Calculated properties

r2SCAN meta-GGA run on Na3AlH6 in Fm-3m finished: magnetization M = 0.0 μB per atom
DFT (PBE) run on CaO₄S in I4̄2m finished: E_f = -2.2 eV/atom [measured: CaO4S (orthorhombic, Cmcm): formation enthalpy = -1434.1 kJ/mol (298 K)]
DFT (PBE) run on B₂BeC₂ in Pmmn finished: computed bandgap = 0.2 eV
r2SCAN+rVV10 run on As₂Fe₂S₇Sr₈ in C2/m finished: volumetric mass density = 4.07 g cm⁻³, energy above the convex hull of competing phases = 35 meV atom⁻¹, cohesive energy = 4.76 eV/atom, total DOS at the Fermi energy = 0.14 per eV per atom
r2SCAN+rVV10 run on BrHgI in P2₁ finished: magnetization M = 0.0 μB per atom
r2SCAN+U run on Co₃Fe₂O₈Ti in R3̄m finished: volumetric mass density = 5.18 g cm⁻³, energy above the convex hull of competing phases = 14 meV atom⁻¹
r2SCAN+U run on CoO₅Ra₃ in P6₃mc finished: mean atomic volume = 19 Å^3/atom
a test of r2SCAN's magnetic order (no splitting calculated) run on AgCl₆Cs₂Fe double perovskite finished: HSE06 mean altermagnetic band splitting = 0.000 eV
r2SCAN meta-GGA run on As₆Cr₆TeZn in R3m finished: computed bandgap = 0.0 eV
r2SCAN+U+rVV10 run on Cd₁₃Cl₃₈LiTi₆ in P1 finished: volumetric mass density = 3.68 g cm⁻³, energy above the convex hull of competing phases = 36 meV atom⁻¹, total DOS at the Fermi energy = 0.10 per eV per atom
r2SCAN+rVV10 run on chalcopyrite CuFeS₂ finished: mean atomic volume = 18 Å^3/atom [measured: volume = 18.22 Å³/atom (diffraction)]
r2SCAN meta-GGA run on SrSiF6 in R-3 finished: volumetric mass density = 3.48 g cm⁻³, energy above the convex hull of competing phases = 31 meV atom⁻¹, cohesive energy = 5.25 eV/atom